Computed values

half-Heusler ScAuSn in #216; MS2; volume per atom 22.2 Å3/atom; vs experiment: volume = 22.04 Å³/atom (diffraction)
TiNbCo4Al2 in #25; PBEsol (remark: without LO-TO splitting); ω_max(Γ) 417 cm⁻¹
WNi2Au in P4/mmm; PBEsol; room-temperature resistivity 8.6 μΩ-cm
Ni6In2N in Fm-3m; PBEsol; calculated VBM–CBM gap 0.00 eV
ordered HgSe0.4Te0.6 in #160; MACE-MPA-0+D3(BJ) (machine-learned potential); C44 10.69 GPa; ν_H 0.361; polycrystalline longitudinal elastic wave velocity v_l 2.702 km s⁻¹; v_t (polycrystal) 1.259 km s⁻¹; Debye temperature from elastic constants 131.5 K
MgCd2ZnTe4 in #160; BEEF-vdW; calculated minimum direct energy gap 0.822 eV
Al3GaP2As2 in #38, [100] axis strained uniaxially by +1.6%; r2SCAN; volume per atom 21.8 Å3/atom
InGa3As3Sb in #156; r2SCAN; minimum optical phonon frequency ω_min at the Γ point (imaginary modes negative) 41.24 cm⁻¹
manganese(II) oxide in #36; r2SCAN; ω_max(Γ) of the simulation cell 498.6 cm⁻¹; largest local spin magnetic moment μ_spin 4.079 Bohr magnetons; vs experiment: MnO (Fm-3m): ordered moment = 4.79 μB (for Mn)
Ag2Bi2O2SSe in #99; rVV10; formation energy from the elements -0.73 eV per atom
In2Au3P5 in #160; MS-PBEl (remark: doubtful: it includes the strain energy of another functional's geometry); formation energy from the elements 0.16 eV per atom
Rb2ZnSnTe4 in #121; r2SCAN (remark: without LO-TO splitting); ω_max(Γ) 200 cm⁻¹